Calculated properties

Compound  Symmetry  System  Theory  Remark  Volume [Å³/atom]  lab value
Sc3NbN4  Cmmm  -  vdW-DF3-opt1  -  10.9  -
NbVC  P4/nmm  -  DFT (PBEsol)  -  11.9  -
orthorhombic Li$_2$GeSiS$_4$  Fmm2  -  DFT-LDA  -  18.9  -
orthorhombic NbMo$_2$  Cmcm  under 4 GPa pressure  TM  -  16.0  -
trigonal Cs$_3$FI$_2$  P$\bar{3}$m1  -  DFT (PBEsol)  -  43.5  -
trigonal Ge$_2$As$_2$Te$_5$  P$\bar{3}$m1  ε$_{biax}$ = -2.4% in the (10$\bar{1}$0) plane  rVV10  -  28.1  -
monoclinic indium(III) sulfide  C2/m  -  PET-OMat-S (machine-learned potential)  -  24.0  In2S3 (R-3c): volume = 21.83 Å³/atom (diffraction)
tetragonal CaMg$_2$Au$_2$  I4/mmm  -  PET-MAD-S 1.6 (machine-learned potential)  -  22.3  -
tetragonal zinc selenide  I4/m  -  SevenNet-l3i5 (machine-learned potential)  -  28.2  ZnSe (F-43m): volume = 22.55 Å³/atom (diffraction)
trigonal Mg$_2$CdO$_3$  P$\bar{3}$m1  -  HSE12  -  10.5  -
orthorhombic CsAg$_2$F$_3$  Immm  -  WC  -  17.9  -
orthorhombic MgGaAl  Imma  -  HISS  -  18.4  -
monoclinic MgPb$_2$SnTe$_2$S$_2$  P2/m  -  TM  -  27.5  -
tetragonal Cr$_6$AlSi  P4/mmm  -  DFT (PBEsol)  doubtful  11.8  -
tetragonal Zr$_4$Ta$_3$TiGe$_4$  I$\bar{4}$2m  -  MS-B86bl  -  18.4  -
trigonal Zr$_3$S$_5$Te  P3m1  under 1.5 GPa pressure  DFT-LDA  -  21.4  -